Computed values

Q: What does r2SCAN+rVV10 give for the Cs-Pt-Ga compound CsPt2Ga in I-42d, no. 122?
A: The formation energy is 0.06 eV per atom.

Task: estimate the r²SCAN result for nickel zirconium telluride (NiZr2Te4) in C2/m, no. 12.
Answer: volume 29.7 Å³ per atom

Task: estimate the r²SCAN result for a (11-1) slab of iridium boride (IrB2) in C2/m, no. 12.
Answer: work function 4.96 eV

Task: estimate the DD-r2SCANH result for Al4C4Si in Pmmn, no. 59.
Answer: calculated band gap 2.21 eV
In the lab, Al4C4Si (hexagonal wurtzite-type Al4C4Si, P63mc) shows a band gap of 2.5 eV (phase modulated spectroscopic ellipsometry).

Q: What does HSE06 give for Y2GeO4S in Pbcm?
A: The calculated least direct gap is 3.38 eV, the calculated band gap with spin-orbit coupling is 3.38 eV, the density is 4.95 g/cm³ and the energy above competing phases is 72 meV/atom.

Q: What does r²SCAN give for a (0001) slab of mercury aluminum carbide (Hg3Al2C) in P6_3/mmc, no. 194 (remark: perhaps lowered by a distortion)?
A: The surface energy is 0.58 J/m².

Task: estimate the HSE06 result for Mg2InNbN4 in I-42m.
Answer: calculated least direct gap 3.48 eV and calculated band gap with spin-orbit coupling 3.14 eV

Q: What does r2SCAN+rVV10 give for the (110) surface of Sr(NO3)2 in Pa-3?
A: The surface energy is 0.43 J/m².

Task: estimate the r²SCAN result for tantalum tungsten boride (TaWB) in P3m1, no. 156.
Answer: net magnetic moment 0.00 μB per atom

Q: What does r2SCAN+U give for nickel iron titanium oxide (NiFeTi2O6) in P-1, no. 2?
A: The density is 4.90 g/cm³ and the energy above competing phases is 5 meV/atom.

Task: estimate the r2SCAN+rVV10 result for rubidium thorium iridium germanide (RbThIr3Ge3) in P4/nmm, no. 129.
Answer: shear modulus 21 GPa and Young's modulus 52 GPa

Q: What does r²SCAN give for Al2GeNb2Si in Pmma, no. 51?
A: The net magnetic moment is 0.00 μB per atom.

Q: What does r²SCAN give for BaO4SiSr in P2_12_12_1, no. 19?
A: The shear modulus is 50 GPa and the Young's modulus is 125 GPa.

Q: What does r²SCAN give for cadmium tin oxide (Cd2SnO4) in Pbam, no. 55?
A: The bulk modulus is 156 GPa.

Q: What does r²SCAN give for a (31-1) slab of F21H16In2KMgN4Zn6 in C2, no. 5?
A: The surface energy is 0.42 J/m².

Task: estimate the r²SCAN result for the Sc-Mg-Rh compound ScMg2Rh2 in I4/mmm, no. 139.
Answer: net magnetic moment 0.00 μB per atom

Task: estimate the r2SCAN+U result for holmium titanium oxide (Ho2Ti2O7) in Fd-3m, no. 227.
Answer: formation energy -3.71 eV per atom

Task: estimate the r²SCAN result for Heusler Co2NbAl in Fm-3m.
Answer: calculated band gap 0.00 eV

Task: estimate the r²SCAN result for a (21-30) slab of Er-Ni-Al compound ErNiAl in P-62m, no. 189 (spin polarisation off).
Answer: surface energy 1.61 J/m²

Task: estimate the r2SCAN+rVV10 result for nickel platinum sulfide (NiPt2S6) in P-31m, no. 162.
Answer: density 6.49 g/cm³, energy above competing phases 55 meV/atom and cohesive energy 4.35 eV/atom

Q: What does r²SCAN give for sodium tantalum boride (Na2Ta3B8) in R-3m, no. 166?
A: The shear modulus is 61 GPa and the Young's modulus is 158 GPa.

Task: estimate the r²SCAN result for the (10-11) surface of Ca2ZrO3 in P63/mmc (remark: may be polar).
Answer: surface energy 1.23 J/m²

Task: estimate the vdW-DF3-opt2 result for barium lead arsenide (BaPb2As2) in R-3m, no. 166.
Answer: net magnetic moment 0.00 μB per atom

Q: What does HSE06 give for sodium aluminum telluride (NaAlTe2) in Pna2_1, no. 33?
A: The calculated band gap is 3.06 eV.